Calculated properties

When La2Sb3O9H3 [Pnma, orthorhombic] is calculated with r2SCAN, the clamped-ion permittivity ε_∞ computed with the r2SCAN functional is 4.14. When Al2GaN3 [Cmc21, orthorhombic] is calculated with r2SCAN, the clamped-ion permittivity ε_∞ computed with the r2SCAN functional is 4.57. We ran r2SCAN on Al24Sc7BiN32 [Cmm2, orthorhombic] and found that its clamped-ion permittivity ε_∞ computed with the r2SCAN functional is 5.29. We ran r2SCAN on Be2MgSe3 [Cc, monoclinic] and found that its clamped-ion permittivity ε_∞ computed with the r2SCAN functional is 5.16. We ran r2SCAN on Y2O4 [C2/m, monoclinic] and found that its clamped-ion permittivity ε_∞ computed with the r2SCAN functional is 3.90. We ran r2SCAN on cubic trihafnium tetranitride [I-43d, cubic] and found that its clamped-ion permittivity ε_∞ computed with the r2SCAN functional is 10.08. We ran r2SCAN on Tl2BaO2 [R-3m] and found that its clamped-ion permittivity ε_∞ computed with the r2SCAN functional is 6.58. When zircon-type scandium orthovanadate is calculated with r2SCAN, the clamped-ion permittivity ε_∞ computed with the r2SCAN functional is 4.68. We ran r2SCAN on Ti2PbBaO6 [Amm2, orthorhombic] and found that its clamped-ion permittivity ε_∞ computed with the r2SCAN functional is 5.65. We ran r2SCAN on Ti3O3N2 [Cmcm, orthorhombic] and found that its clamped-ion permittivity ε_∞ computed with the r2SCAN functional is 7.75. When (C6H13N2)(H2AsO4)·H2O [P-1, triclinic] is calculated with r2SCAN, the clamped-ion permittivity ε_∞ computed with the r2SCAN functional is 2.51. We ran r2SCAN on bismuth oxyselenide (Bi2O2Se) [I4/mmm, tetragonal] and found that its clamped-ion permittivity ε_∞ computed with the r2SCAN functional is 10.96. When it is measured, the electronic permittivity is 13.3 (single crystal, in the basal plane, infrared reflectivity fit). We ran r2SCAN on calcium ferrite-type CaAl2O4 [Pnma] and found that its clamped-ion permittivity ε_∞ computed with the r2SCAN functional is 3.34. When Cd2Zn2TeSe3 [C2] is calculated with r2SCAN, the clamped-ion permittivity ε_∞ computed with the r2SCAN functional is 6.86. When Cu2GaGePS3 [Cm] is calculated with r2SCAN, the clamped-ion permittivity ε_∞ computed with the r2SCAN functional is 9.54. We ran r2SCAN on Mg4Sb2O9 [P-3c1, trigonal] and found that its clamped-ion permittivity ε_∞ computed with the r2SCAN functional is 3.38.